DFT results

PET-MAD-S 1.6 (machine-learned potential) run on IrO6W in P4/mmm, +0.5% biaxial strain in the (100) plane finished: average volume per atom = 13.5 Å^3/atom
HSE06@PBE run on Cl3Y in P63/m, at 1 GPa finished: calculated Eg^dir = 5.540 eV
DFT (PBEsol) run on AlBN2 in P3m1, -1.2% biaxial strain in the (0001) plane finished: average volume per atom = 8.0 Å^3/atom
HSE03 run on BiNbO4 in Cmmm finished: calculated Eg^dir = 2.190 eV; vs expt.: BiNbO4 (P-1): optical gap = 3.36 eV (at an unstated temperature, by diffuse reflectance, on a polycrystal)